## MoCrGaC in P-3m1
HISS results
volume: 11.6 Å³ per atom

## IrNi4CuAl4 in No. 8, +3% biaxial strain in the (100) plane, other dimensions held
PET-OMat-S (machine-learned potential) results
strain energy per atom: 25.41 meV/atom
average in-plane stress (σ_xx + σ_yy)/2 (tensile > 0): 10.17 GPa

## alpha-Mg2C3
r²SCANh results
calculated lowest direct band-gap energy E_dir: 3.577 eV

## Ta3RhFe2Al3 in No. 189
MACE-MPA-0 (machine-learned potential) results
compression modulus: 186 GPa

## Sc5BSn3 in No. 193
GGA-PBEsol results
enthalpy of formation: -0.69 eV per atom

## Al4Zr2C5 in No. 166, +1.5% biaxial strain in the (10-10) plane, other dimensions held
vdW-DF2 results
electronic DOS in a window of about ±0.4 eV centered on the Fermi energy: 0.164 states/eV per atom

## K4Li2AlGaP4 in I222
GGA-PBEsol results
electron effective mass: 0.68 m0

## La2FeRhGe4 in No. 38, +0.75% biaxial strain in the (010) plane
r²SCAN results
cell length a: 4.212 Å
cell length b: 4.236 Å
c-axis lattice parameter: 18.04 Å
D_calc: 7.499 g/cc
mean nearest-neighbour distance: 2.634 Å
minimum first-shell distance around La: 3.233 Å

## YZnSn2 in P4/nmm
PET-OMAD-S (machine-learned potential) results
enthalpy of formation: -0.53 eV per atom

## Ti4SnSiC2 in No. 187, -1% uniaxial strain along [11-20]
HSE results
electronic DOS in a window of about ±0.2 eV centered on the Fermi energy: 0.310 states/eV per atom
strain energy per atom: 1.334 meV/atom
uniaxial stress σ (positive in tension): -3.051 GPa

## Sr2ZrPd3Sb4 in No. 115
AM05 results
electronic DOS in a window of about ±0.2 eV centered on the Fermi energy: 0.407 states/eV per atom

## Co2NiPtAl4 in No. 25
optB88-vdW results
magnetic moment per atom: 0.14 Bohr magnetons per atom

## RbLaSe2 in R-3m
GGA-PBEsol results
calculated lowest direct band-gap energy E_dir: 2.468 eV

## C30H20 in No. 2, at 1 GPa
HSE06+D3 results
cell length a: 9.088 Å
cell length b: 10.54 Å
c-axis lattice parameter: 10.62 Å
D_calc: 1.383 g/cc
mean nearest-neighbour distance: 1.144 Å
minimum first-shell distance around H: 1.079 Å

## Ba3CaSe4 in No. 123
r²SCAN results
compression modulus: 41 GPa

## GaVO4 in No. 1
PET-MAD-S 1.6+D3(BJ) (machine-learned potential) results
lowest zone-centre optic mode frequency (negative when imaginary): 73.72 cm-1

## Sr2MoO5 in No. 5
HSE06+BSE results
lowest direct exciton binding energy: 2.082 eV
E_opt (first bright exciton): 2.952 eV

## CdO in No. 186, at 4 GPa
GGA-PBEsol results
volume: 15.8 Å³ per atom
lab value: CdO (Fm-3m) at ambient pressure: volume 12.94 Å³/atom (diffraction)

## LiGaS2 in No. 122
PBE0-1/3 results
volume: 19.8 Å³ per atom
lab value: LiGaS2 (Pna21): volume 19.90 Å³/atom (diffraction)

## Al6PAs5 in R3
GFN1-xTB (tight binding) results
remark: without LO-TO splitting
highest Γ-point phonon frequency: 397 cm-1

## Sc3Au2Zn2Ge2 in No. 8
r²SCAN+SOC results
volume: 17.9 Å³ per atom

## IrCo6Ni5 in Cmmm, +4.5% uniaxial strain along [001]
r²SCAN results
magnetic moment per atom: 1.31 Bohr magnetons per atom

## Ba2Ga3Al4Ge in No. 115, +1.5% biaxial strain in the (001) plane
r²SCAN results
volume: 23.2 Å³ per atom

## CdBiAsO5 in No. 2, -3% biaxial strain in the (001) plane
r²SCAN results
strain energy per atom: 10.99 meV/atom
average in-plane stress (σ_xx + σ_yy)/2 (tensile > 0): -3.985 GPa